Compound; Space group; Case; lab value; Method; Remark; Calculated band gap [eV]
anti-NiAs-type niobium nitride; -; (0001)-plane biaxial strain: +2.4%; unstrained NbN (phase not stated): band gap = 0 eV (a metal, no gap); DFT (LDA); -; 0.00
NaNbO2S; P4/mmm, tetragonal; -; -; DFT-HSE06; -; 1.59
CuCl (copper(I) chloride); P63mc, hexagonal; in the CuBr lattice; unstrained CuCl (F-43m): band gap = 3.3 eV (at the zone centre); GFN1-xTB (tight binding); -; 1.70
La2YLuO6; Pm, monoclinic; (100)-plane biaxial strain: -0.8%; -; DFT-HSE06; -; 5.52
W2SeTe3; P3m1, trigonal; (0001) biaxial strain, ε∥ = +3.6%, ε⊥ = 0; -; HSEsol; -; 0.63
Zr7P4O8; P-1; -; -; DFT-PBEsol; -; 0.46
w-BN; P63mc; +2% uniaxial strain along [11-20]; unstrained BN (h-BN, P63/mmc): band gap = 6.1 eV; non-SCC DFTB (tight binding); -; 8.36
RuFeTe4; P2/m, monoclinic; uniaxial strain ε = +2% along [010]; -; DFT-PBE; -; 0.19
Sr2CoMoO6; Fm-3m, cubic; external pressure of 2 GPa; -; optB88-vdW; -; 0.00
wurtzite magnesium telluride; -; initial space group Cmc21; band gap = 3.49 eV (β, wurtzite, direct); HSE06@PBE; -; 3.14
In2GaAlO6; P-6m2, hexagonal; external pressure of 9 GPa; -; GW (G0W0@PBE); -; 3.56
KAlHf2O6; P4/mmm, tetragonal; -; -; SCAN; -; 0.50
Ge7Sn; P3m1; +3% biaxial strain in the (0001) plane; Ge7Sn (alloy, Fd-3m): band gap = 0.44 eV (film, 295 K, micro-photoluminescence peak of the direct band-edge emission); DFT-PBEsol; -; 0.00
Ga3AlN4; P3m1, trigonal; (0001)-plane biaxial strain: +1%; Al0.25Ga0.75N (alloy): optical gap = 4.2 eV (film, nanostructure, 10 K, approximate absorption edge, waveguide layer in GaN quantum dot heterostructure, photoluminescence excitation); DFT-PBE; -; 1.99
HfGeSiTe6; P2, monoclinic; -; -; WC; doubtful: the gap is so narrow that the bands may be crossed or inverted; 0.04
CuF (copper(I) fluoride); Fm-3m, cubic; -; -; optB88-vdW; -; 0.00
WSe2 (tungsten diselenide); -; two-dimensional structure, in the WS2 lattice; -; DFT-HSE06; -; 2.01
AgCl; F-43m; -; AgCl (Fm-3m): band gap = 3.25 eV (indirect); rSCAN; -; 1.58
Bi2Te3 (bismuth telluride); R-3m, rhombohedral; -; band gap = 0.15 eV (300 K); r²SCAN+D3(BJ); -; 0.45
MgZn3O4; P3m1, trigonal; -; MgZn3O4 (alloy, P63mc): band gap = 3.83 eV (film, optical absorption); GW (G0W0@PBE); -; 2.65
rock-salt TiC; Fm-3m; at 7.5 GPa; -; DFT-PBE; -; 0.00
NbWTi2O8; Cm, monoclinic; (001)-plane biaxial strain: +1%; -; DFT-PBEsol; -; 0.00
In3P2As; Cm, monoclinic; -; -; HSE06@PBE; -; 0.91
MgO (magnesium oxide); -; -; band gap = 7.8 eV (direct); HSE06@PBE; -; 6.52
In2GaSb3; Imm2, orthorhombic; uniaxial strain ε = -4.5% along [010]; -; DFT-PBEsol; -; 0.00
HfSTe; -; two-dimensional structure, in the MoSTe lattice; -; DFT-r2SCAN; -; 0.00
LiAuI4; P21/c, monoclinic; (001)-plane biaxial strain: +0.5%; -; HSE06@PBE; -; 0.95
CuAlF4; Cmmm; -; -; DFT-HSE06; -; 2.92
VCoB2; I-4m2, tetragonal; in the MnCoB2 lattice; -; DFT (LDA); -; 0.00
Co2Ni2CuPd; P3m1; -2% uniaxial strain along [0001]; -; DFT-PBE; -; 0.00
GeScSbTe4; R3m, rhombohedral; -; -; rev-vdW-DF2; -; 0.00
VNi3N; Pm-3m, cubic; -; -; DFT-PBEsol; -; 0.00